Within DFT-PBE, cubic Fe3Ge [Pm-3m, No. 221] is found to have a magnetization M of 1.60 μB/atom. Experimentally, Fe3Ge (Pm-3m) has a net moment of 1.65 μB/atom (by magnetisation measurements).

LaAlO3 [P63/mmc] was studied in DFT-PBE (remark: doubtful: it includes the strain energy of another functional's geometry), where its total-energy difference E − E_I4/mcm equals 220.4 meV per atom.

Within GFN1-xTB (tight binding), orthorhombic SnGeSi [Pmm2, No. 25] is found to have a volume of 26.0 Å^3/atom.

Within MACE-MPA-0 (machine-learned potential), ZrMn2 Laves phase is found to have a volume of 14.5 Å^3/atom.

Within DFT (LDA), MgZnNBr [R3m] (at 1 GPa) is found to have a calculated direct band gap of 1.297 eV.

orthorhombic Ge2ZrSiO6 [Amm2, No. 38] was studied in SevenNet-l3i5 (machine-learned potential), where its volume equals 13.2 Å^3/atom.

Within DFT-PBEsol, monoclinic La4AgAuCu2Se8 [P2, No. 3] (uniaxial strain ε = -3% along [010]) is found to have an energy relative to the unstrained structure of 2.910 meV per atom and a σ (uniaxial, tension positive) of -1.372 GPa.

CsRbGa2BrCl5 [Imm2] was studied in PBE+D3, where its volume equals 30.0 Å^3/atom.

rutile-type calcium bromide [P42/mnm, No. 136] was studied in HSE06@PBE, where its calculated direct band gap equals 5.688 eV.

Within MACE-MPA-0+D3(BJ) (machine-learned potential), tetragonal Zn4GeSiO8 [I-4, No. 82] (uniaxial strain ε = +4.5% along [100]) is found to have a volume of 12.1 Å^3/atom.

monoclinic TaNbN2 [Pc, No. 7] was studied in DFT-PBEsol, where its lattice constant a equals 4.084 Å, its b equals 4.084 Å, its c lattice constant equals 5.503 Å, its ρ_calc equals 11.76 g cm⁻³, its average nearest-neighbor distance equals 2.203 Å and its angle between the a and c axes of the conventional cell equals 111.8 °.

Within GW (G₀W₀@PBE), half-Heusler ZrCoBi is found to have a calculated direct band gap of 1.790 eV.

rhombohedral Cd2In3ScO8 [R-3m, No. 166] was studied in PW91 (remark: doubtful: it includes the strain energy of another functional's geometry), where its enthalpy of formation equals -1.81 eV per atom.

BiCrO3 [P4mm] (at 6 GPa) was studied in DFT-PBE, where its calculated energy gap equals 0.00 eV. In the lab, BiCrO3 (monoclinic distorted perovskite, C2/c) at ambient pressure shows a band gap of 1.4 eV (powder, soft X-ray emission and absorption).

Within PBEsol+U, a sheet of V2O5 (+1.5% biaxial strain in its plane) is found to have an EA of 6.74 eV.

Within rev-vdW-DF2, tetragonal mercury(I) bromide (HgBr) [I4/mmm, No. 139] (uniaxial strain ε = -1.6% along [100]) is found to have a directional harmonic mean hole mass ⟨1/m_h*⟩⁻¹ of 0.647 m0, an energy relative to the unstrained structure of 0.101 meV per atom and a σ (uniaxial, tension positive) of -0.056 GPa.